Computed values

1. Co3Si2Ti2 [R3m]: DFT-r2SCAN volume 12.5 Å³ per atom
2. YCo9Si4 [I4/mcm]: DFT-r2SCAN volume 12.1 Å³ per atom
3. CeNi5Si2Sn [Cmcm]: DFT-r2SCAN volume 14.9 Å³ per atom
4. F3Mn [P4/mbm]: r²SCAN+U volume 14.0 Å³ per atom; vs lab value: F3Mn (C2/c): volume = 12.55 Å³/atom (diffraction)
5. Be2HO4V [P-3m1]: r²SCAN+rVV10 volume 7.5 Å³ per atom
6. BBe2N4P [Pmn21]: DFT-r2SCAN volume 7.2 Å³ per atom
7. Ag2BaGeS4 [I-42m]: DFT-r2SCAN volume 23.7 Å³ per atom; vs lab value: volume = 23.36 Å³/atom (diffraction)
8. KCuThS3 [Cmcm]: DFT-r2SCAN volume 25.1 Å³ per atom
9. Cl6MnRb2Ti [Cm]: r²SCAN+U+rVV10 volume 26.4 Å³ per atom
10. Ba3CaNd2Zn12 [Imm2]: DFT-r2SCAN volume 24.4 Å³ per atom
11. Na2MnNiH6 [P4/mbm]: DFT-r2SCAN volume 9.0 Å³ per atom
12. ThCr2Si2-type Co2NpSi2: DFT-r2SCAN volume 14.7 Å³ per atom
13. low-cristobalite AlO4P: DFT-r2SCAN volume 14.7 Å³ per atom; vs lab value: AlO4P (P3121): volume = 12.89 Å³/atom (diffraction)
14. O6Pa2Sr [C2/c]: DFT-HSE06 volume 13.4 Å³ per atom
15. O6Rb2TcW [Fm-3m]: r²SCAN+U volume 12.6 Å³ per atom
16. C4TaTi3 [I4/mmm]: DFT-PBE volume 10.4 Å³ per atom
17. CePt5Sb [R-3m]: DFT-r2SCAN volume 18.5 Å³ per atom; vs lab value: CePt5Sb (R-3): volume = 18.37 Å³/atom (293 K, diffraction)
18. LiBO [Pnma]: DFT-PBE volume 7.2 Å³ per atom
19. NiB4O7 [Cmcm]: DFT-r2SCAN volume 7.4 Å³ per atom
20. Hf2GeH [I4/mcm]: DFT-r2SCAN volume 14.8 Å³ per atom
21. NpNi4Cd [F-43m]: DFT-r2SCAN volume 14.2 Å³ per atom
22. NaOH·4H2O [Amm2]: r²SCAN+rVV10 volume 8.8 Å³ per atom
23. AuKSb [Cmcm]: DFT-r2SCAN volume 35.1 Å³ per atom
24. CuGaTh [P63/mmc]: DFT-r2SCAN volume 21.1 Å³ per atom
25. Hg2WO4 [C2/c]: DFT-r2SCAN volume 16.4 Å³ per atom
26. LuZr2N2 [P-3m1]: DFT-r2SCAN volume 15.1 Å³ per atom
27. Br6LaNa3 [R3]: DFT-r2SCAN volume 32.4 Å³ per atom
28. BiLuTe3 [P3m1]: r²SCAN+D4 volume 34.5 Å³ per atom
29. BiSe3Tl3 [R3m]: r²SCAN+rVV10 volume 30.5 Å³ per atom
30. Nb3Ir [Pm-3n]: DFT-PBE volume 17.2 Å³ per atom; vs lab value: volume = 16.92 Å³/atom (diffraction)
31. Cs3SbS4 [R3c]: DFT-r2SCAN volume 37.5 Å³ per atom; vs lab value: Cs3SbS4 (Pnma): volume = 36.21 Å³/atom (298 K, diffraction)
32. B2K3O12Ta3 [P-62m]: DFT-HSE06 volume 13.1 Å³ per atom; vs lab value: volume = 13.02 Å³/atom (diffraction)